{"compound": "CsRbBr2F2(100)", "space_group": "I4mm, no. 107", "system": "slab thickness = 10.4 Å", "method": "HSEsol+SOC", "computed smallest direct gap [eV]": 3.280}
{"compound": "InSbS", "space_group": "C2/m, no. 12", "method": "mTASK", "computed smallest direct gap [eV]": 2.509}
{"compound": "Na2CdSnO4", "space_group": "P2/m, no. 10", "system": "neutral Na vacancy (site 1 of 2), periodic cell with 32 atoms", "method": "r²SCAN", "net spin moment of the cell [μB]": 1, "largest spin moment on one atom [μB]": 0.119}
{"compound": "Sr5SSe4", "space_group": "I4/mmm, no. 139", "method": "r2SCAN+SOC", "remark": "doubtful", "electron effective mass [electron masses]": 0.40}
{"compound": "Cr4AgZnTe4Se4", "space_group": "Imm2", "method": "WC", "magnetic moment [μB per atom]": 0.81}
{"compound": "Cd2Hg2SeTe3", "space_group": "Amm2", "system": "neutral Se-on-Hg antisite, 32-atom cell", "method": "PBEsol", "computed widest gap near the Fermi level [eV]": 0.220, "computed gap between filled and empty levels [eV]": 0.220}
{"compound": "SrSnTeO6", "space_group": "P312, no. 149", "method": "r²SCAN", "hole mass (harmonic mean over directions) [m_e]": 4.292}
{"compound": "Nb4W3", "space_group": "R-3m", "system": "(0001) surface, 13.0 Å film", "method": "r2SCAN+SOC", "work function [eV]": 4.18}
{"compound": "VO", "space_group": "P4/nmm", "method": "HISS", "density of states within about 0.2 eV of the Fermi level [states/eV per atom]": 0.436, "mean Fermi velocity [10⁵ m/s]": 5.549}
{"compound": "SrCa3Ir2Au2In8", "space_group": "Cm, no. 8", "method": "HSE06", "formation energy [eV per atom]": -0.55}
{"compound": "1T-TiSe2", "space_group": "P-3m1", "method": "HSE06+D3(BJ)", "remark": "doubtful: the average over energy may be far from the value at the Fermi level itself, and can even change the other way", "density of states within about 0.4 eV of the Fermi level [states/eV per atom]": 0.144}
{"compound": "UCuSb2", "space_group": "P4/nmm", "method": "v2-sregTM", "density of states within about 0.2 eV of the Fermi level [states/eV per atom]": 1.004, "spin polarisation near the Fermi level [%]": 74.38, "largest spin moment on one atom [μB]": 2.314}
{"compound": "CaPt2", "space_group": "P63/mmc, no. 194", "method": "PBEsol", "formation energy [eV per atom]": -0.86}
{"compound": "SrRh2Sn2", "space_group": "I4/mmm", "system": "(101) surface, 4.1 Å film", "method": "PBEsol+DMFT", "largest lasting moment of a d shell in the paramagnet [μB]": 0.079, "largest instantaneous moment of a d shell [μB]": 1.114, "mass enhancement of the quasiparticles": 1.101}
{"compound": "KTl", "space_group": "P63/mmc, no. 194", "system": "Pb-for-Tl substitution (site 1 of 2), 1 out of 16", "method": "PBEsol+D3", "remark": "doubtful", "net spin moment of the cell [μB]": 0.005, "largest spin moment on one atom [μB]": 0.001}
{"compound": "Cd4ZnO5", "space_group": "R3m, no. 160", "method": "MACE-MPA-0 (machine-learned potential)", "remark": "without LO-TO splitting", "highest zone-center phonon [cm⁻¹]": 504}
{"compound": "TiTa6Nb2", "space_group": "P-3m1", "system": "(11-20) surface, 9.2 Å film", "method": "r²SCAN", "computed band gap [eV]": 0.00}
{"compound": "Pd6AuIn8", "space_group": "R-3, no. 148", "method": "BEEF-vdW", "density of states within about 0.4 eV of the Fermi level [states/eV per atom]": 0.360}
{"compound": "low-temperature orthorhombic La2CuO4", "system": "S-for-O substitution (6-fold site), 1 out of 16", "method": "vdW-DF2", "remark": "doubtful: it includes the strain energy of another functional's geometry", "substitution energy [eV]": 3.35}
{"compound": "Ba3NiO4", "space_group": "R-3c, no. 167", "system": "Cr-for-Ni substitution, 1 out of 4", "method": "r2SCAN+rVV10", "net spin moment of the cell [μB]": 8, "largest spin moment on one atom [μB]": 1.666}
{"compound": "HfZr2S6", "space_group": "R-3", "system": "sheet, 2 layers", "method": "HSE06+D3", "cleavage energy [J/m²]": 0.25}
{"compound": "CrGe", "system": "thin film exposing the (10-10) face, about 12 Å thick, with tin in place of the outermost germanium", "method": "PBEsol", "computed band gap [eV]": 0.00}
{"compound": "CaMgAuAl", "space_group": "C2/m", "method": "PBEsol+D3(BJ)", "density of states within about 0.2 eV of the Fermi level [states/eV per atom]": 0.452}
{"compound": "Hg5ZnS6", "space_group": "P3m1, no. 156", "system": "neutral S vacancy (site 2 of 6), periodic cell with 36 atoms", "method": "r²SCAN", "computed widest gap near the Fermi level [eV]": 0.464, "computed gap between filled and empty levels [eV]": 0.464}
{"compound": "MgSc3Ru2", "space_group": "P4/mmm, no. 123", "method": "optB86b-vdW", "density of states within about 0.4 eV of the Fermi level [states/eV per atom]": 0.590}
{"compound": "Rh4Co5", "space_group": "I4/mmm, no. 139", "method": "PBEsol+DMFT", "computed band gap [eV]": 0.00}
{"compound": "Zr7In", "space_group": "Fm-3m, no. 225", "system": "neutral Zr vacancy (next to 2 In and 10 Zr), In-rich limit, 32-atom supercell", "method": "r²SCAN", "formation energy [eV]": 2.05}
{"compound": "Sn2SiGeN4", "space_group": "Cm, no. 8", "method": "r²SCAN", "electron effective mass [electron masses]": 0.29}
{"compound": "TaNb3P4", "space_group": "P1, no. 1", "method": "HSE06", "computed gap between filled and empty levels [eV]": 0.000}
{"compound": "wurtzite-derived Mg2PN3", "system": "As-for-N substitution (next to 2 P), 1 out of 18", "method": "PBEsol", "computed widest gap near the Fermi level [eV]": 2.514, "computed gap between filled and empty levels [eV]": 2.514, "lab value": "undoped Mg2PN3 (Cmc21): optical gap 5.0 eV (at an unstated temperature, by diffuse reflectance spectroscopy)"}
{"compound": "Ta2O5", "space_group": "Cmmm, no. 65", "system": "neutral P in an interstitial position, periodic cell with 28 atoms", "method": "HSE06", "computed widest gap near the Fermi level [eV]": 2.103, "computed gap between filled and empty levels [eV]": 0.000, "lab value": "undoped Ta2O5 (phase not stated): band gap 4.0 eV"}
{"compound": "Ni9Ge2As", "space_group": "P4/mmm, no. 123", "system": "Si-for-Ge substitution, 1 out of 8", "method": "r2SCAN+SOC", "substitution energy [eV]": -0.73}